DFT results

With HSE06@PBE, we obtain for the ferroelectric orthorhombic hafnium dioxide(100) surface (10.4 Å film) an E_vac − E_VBM of 8.43 eV.

Calculations on the CsRbH2(11-20) surface in R-3m (4.3 Å film) with PBE+D4 yield an E_vac − E_VBM of 3.14 eV.

Experiment gives PbS (Fm-3m) an ionisation energy of 5 eV (photoemission threshold). With DFT (PBEsol), we obtain for the rocksalt lead sulphide(001) surface in Fm-3m (11.7 Å film) an E_vac − E_VBM of 4.42 eV.

Calculations on a sheet of SnGeS4 in P2/m (1 layer) with DFT-LDA yield an E_vac − E_VBM of 6.67 eV.

With DFT (PBEsol), we obtain for the (110) facet of zinc tin antimonide (ZnSnSb2) in I-42d (4.5 Å film) an E_vac − E_VBM of 4.81 eV.

With MS2, we obtain for the (11-20) surface of 2H-SiC in P63mc (9.2 Å film, hydrogen-capped) an E_vac − E_VBM of 5.34 eV.

Calculations on the (010) surface of AgCuS in Cmcm (3.4 Å film) with LAK yield an E_vac − E_VBM of 5.35 eV.

With DFT (PBEsol), we obtain for the orthorhombic zinc silicon nitride(100) surface (10.5 Å film) an E_vac − E_VBM of 5.61 eV.

With PBE+D3(BJ), we obtain for the alpha-quartz germanium oxide(0001) surface in P3_121 (9.6 Å film) an E_vac − E_VBM of 8.16 eV.

With HSE06@PBE, we obtain for the (010) facet of hafnium orthosilicate (HfSiO4) in Cmmm (6.5 Å film) an E_vac − E_VBM of 8.64 eV.

With DFT-LDA, we obtain for the (010) surface of HgP4 in P21/c (15.6 Å film) an E_vac − E_VBM of 5.14 eV.

Calculations on the LuScP2(110) surface in P4/mmm (10.9 Å film) with DFT (PBE) yield an E_vac − E_VBM of 4.23 eV.

As measured, SnO (P4/nmm) has an ionisation energy of 4.65 eV (film, p-type, measured in air, photoelectron spectroscopy in air). With HSE06 hybrid DFT, we obtain for a 2D form of stannous oxide (SnO) in Pmn2_1 (2 layers) an E_vac − E_VBM of 5.69 eV.

Calculations on a 2D form of HfSnS4 with HSE06 hybrid DFT yield an E_vac − E_VBM of 7.26 eV.

As measured, the (10-10) surface of ZnO (P63mc) has an ionisation energy of 7.82 eV ((10-10) face). Calculations on the (10-10) facet of zinc(II) oxide (ZnO) (5.7 Å film) with DFT (PBE) yield an E_vac − E_VBM of 5.84 eV.

With HSE03, we obtain for the (100) surface of In3AsSb2 in Imm2 (9.2 Å film) an E_vac − E_VBM of 4.96 eV.

Calculations on the SnSi5(010) surface in Imm2 (5.9 Å film, hydrogen-capped) with LAK yield an E_vac − E_VBM of 4.55 eV.

With DFT-LDA, we obtain for a sheet of β-PbO in Pbcm (4 layers) an E_vac − E_VBM of 5.00 eV.

With DFT (PBE), we obtain for the SnGeO4(001) surface in P2_1/c (5.0 Å film) an E_vac − E_VBM of 7.38 eV.

Calculations on a 2D form of cadmium(II) chloride (CdCl2) in R-3m (5 layers) with PBE0@PBE yield an E_vac − E_VBM of 9.30 eV.

With HSE06@PBE, we obtain for the (11-20) surface of CdZnS2 in P3m1 (3.9 Å film) an E_vac − E_VBM of 6.91 eV.

With PBE+D3(BJ), we obtain for a neutral Te-on-Se antisite (6-fold site) in a sheet of Sb4SSe2Te3 (20-atom cell) (remark: doubtful) an E_vac − E_VBM of 4.87 eV.

Calculations on a 2D form of MgPbO2 in P4mm (2 layers) with r2SCAN+rVV10 (remark: doubtful) yield an E_vac − E_VBM of 4.72 eV.

With HSE06 hybrid DFT, we obtain for the ScInN2(110) surface in P4/mmm (11.5 Å film) (remark: doubtful: the step to a band edge, which was taken from another method's bands, may not hold here) an E_vac − E_VBM of 4.23 eV.